With r2SCAN+D3(BJ), we obtain for orthorhombic Cs₂NaAlBr₃F₃ (Fmm2, #42) a volume of 26.8 Å³/atom. With PET-OMat-S (machine-learned potential), we obtain for rhombohedral In₃Al₄P₄Bi₃ (R3m, #160) a volume of 27.2 Å³/atom. Calculations on hexagonal Ti₂HfC (P6₃/mmc, #194) with DFT (PBEsol) yield a volume of 14.9 Å³/atom. With DFT (r2SCAN), we obtain for ilmenite-type ZnSiO₃ (-2.25% uniaxial strain along [1-100]) a volume of 8.9 Å³/atom. Experiment gives unstrained ZnSiO3 (C2/c) a volume of 11.05 Å³/atom (diffraction). With r2SCAN+D4, we obtain for MgK2ZnH4F2 (I4/mmm) a volume of 12.3 Å³/atom. Calculations on monoclinic SnSi₃Ge₆ (Cm, #8) with hybrid DFT (HSE06) yield a volume of 23.1 Å³/atom. With DFT (PBEsol), we obtain for trigonal Cd₂STe (P3m1, #156) a volume of 29.3 Å³/atom. With DFT (r2SCAN), we obtain for orthorhombic NaKAuAs (Ama2, #40) a volume of 26.4 Å³/atom.